DFT results

Calculations on AlAuF4 (space group Cmmm, orthorhombic) (constrained to the AgAlF4 lattice) with DFT (PBEsol) (remark: without LO-TO splitting) yield a top optical phonon of 709 cm-1. Calculations on PtTiZr2Si4 (space group Pm, monoclinic) with r2SCAN meta-GGA yield an energy of formation of -0.67 eV/atom. With SevenNet-0 (machine-learned potential), we obtain for Sn2SSe (space group P4/mmm, tetragonal) (constrained to the Cd2SSe lattice) (remark: without LO-TO splitting) a top optical phonon of 138 cm-1. With MACE-MPA-0 (machine-learned potential), we obtain for SnMg2SiO6 (space group Cc, monoclinic) a lowest optical phonon at the zone centre (negative if imaginary) of 97.96 cm⁻¹. Calculations on Zn2Cd3CuO6 (space group P3m1, trigonal) with DFT-LDA yield a density of states within about 0.4 eV of the Fermi level of 0.288 states/eV per atom and a largest spin moment on one atom of 0.000 μB. Calculations on SnZnPt2 (space group F-43m, cubic) with rev-vdW-DF2 yield a density of states within about 0.2 eV of the Fermi level of 0.500 states/eV per atom and a mean Fermi velocity of 6.717 10⁵ m/s. With GW (G0W0@PBE), we obtain for PdLi2H4 (space group I4/mmm, tetragonal) a computed band gap of 2.58 eV. Calculations on a two-dimensional (2D) nanosheet of Zn2PBr (uniaxial ε = -0.75% along the shortest lattice translation) with PET-OMAD-S (machine-learned potential) yield an energy relative to the unstrained cell of 0.320 meV/atom and a uniaxial stress, positive in tension of -0.398 N/m. With AM05, we obtain for NbPb2ScO6 (space group Pmm2, orthorhombic) (-4.5% (010) biaxial strain) a hole mass (harmonic mean over directions) of 0.479 m_e. Calculations on rutile-type iridium oxide with DFT (PBE) yield a density of states within about 0.2 eV of the Fermi level of 0.501 states/eV per atom. Experimentally, KI (rocksalt, Fm-3m) has a band gap of 6.2 eV. With r2SCANh, we obtain for KI (space group Pm-3m) a computed smallest direct gap of 4.976 eV. With DFT-LDA, we obtain for a two-dimensional (2D) nanosheet of niobium diselenide (in-plane strain: -0.75%, biaxial) a mean distance to the nearest neighbour of 2.569 Å, a height between the outermost atoms of 3.350 Å, a shortest distance from Se to its first shell of neighbours of 2.569 Å and a longest distance from Se to its first shell of neighbours of 2.569 Å. Calculations on RbVCrO6 (space group Imma) with RPBE yield a mean electron mass of 0.49 m_e. Calculations on Ag2Ga2SeTe3 (space group Pmm2) (at 4.5 GPa) with r2SCAN meta-GGA yield a lattice constant a of 3.920 Å, a lattice constant b of 5.636 Å, a lattice constant c of 8.087 Å, a density of 7.593 g/cm³, a mean distance to the nearest neighbour of 2.746 Å and a mean distance from the Ag site to its 6 nearest neighbours of 2.868 Å. With MACE-MPA-0 (machine-learned potential), we obtain for SnPbS2 (space group P4/mmm) an energy of formation of -0.47 eV/atom. With DFT (PBEsol), we obtain for Pb3Se2Te (space group P-3m1) a computed smallest direct gap of 0.445 eV. With PET-MAD-S 1.6 (machine-learned potential), we obtain for Al2InN3 (space group I-4m2, tetragonal) a volume of 12.0 Å³/atom. With PBEsol+D3(BJ), we obtain for barium chloride (space group Pnma, orthorhombic) a mean electron mass of 0.65 m_e. Calculations on inverse spinel MgGa2O4 (space group Imma) (+1.5% uniaxial strain along [001]) with GFN1-xTB (tight binding) yield a volume of 10.7 Å³/atom. With DFT (PBEsol), we obtain for BaTeSe (space group Fmmm, orthorhombic) (remark: without LO-TO splitting) a top optical phonon of 233 cm-1. Calculations on Hf2S3Se (space group P3m1, trigonal) with GLLB-SC yield a computed smallest direct gap of 2.186 eV. Calculations on TiZrMo2N4 (space group Pmm2, orthorhombic) (constrained to the Cr2ZrTiN4 lattice) with DFT (PBE) yield a computed band gap of 0.00 eV. Calculations on CrB (space group Cmcm) with DFT (PBEsol) yield a density of states within about 0.2 eV of the Fermi level of 0.670 states/eV per atom, a mean Fermi velocity of 3.382 10⁵ m/s, a Drude plasma energy (mean over directions) of 5.400 eV and a resistivity times mean free path, ρλ (mean over directions) of 6.525 10⁻¹⁶ Ω m². With SevenNet-0 (machine-learned potential), we obtain for InScO3 (space group Pm-3m, cubic) a lowest optical phonon at the zone centre (negative if imaginary) of -229.8 cm⁻¹.